According to r2SCAN+rVV10, MgSn3Te4 [Pm-3m] has a ΔEf of -0.43 eV per atom.
At the r2SCAN+U level, nickel phosphate [P2₁/c, no. 14] shows an average volume per atom of 11.9 Å³/atom. Measurements on it find a volume of 10.65 Å³/atom (diffraction).
At the r2SCAN meta-GGA level, Rh₆ScY₄Ge₆ [Im3̄m, no. 229] shows a shear modulus of 70 GPa and an elastic modulus (E) of 178 GPa.
At the r2SCAN+U+rVV10 level, H₃OFeAs₂F₁₃ [Pnma, no. 62] shows a magnetic moment per atom of 0.00 μ_B/atom.
At the r2SCAN+U level, TiAgO₂ [R3̄m, no. 166] shows an average volume per atom of 14.8 Å³/atom.
According to r2SCAN meta-GGA, Mn₂ThGeSi [I4mm, no. 107] has a density ρ of 8.06 g/cc, an energy above the convex hull of competing phases of 3 meV/atom, a cohesive energy of the solid of 4.80 eV per atom and a N(EF) of 0.32 per eV per atom.
At the r2SCAN meta-GGA level, Ag₃B₂ [P1̄, no. 2] shows a density ρ of 8.60 g/cc, an energy above the convex hull of competing phases of 97 meV/atom and a N(EF) of 0.22 per eV per atom.
At the r2SCAN+rVV10 level, W₂S₅ [R3̄m, no. 166] shows an average volume per atom of 18.6 Å³/atom.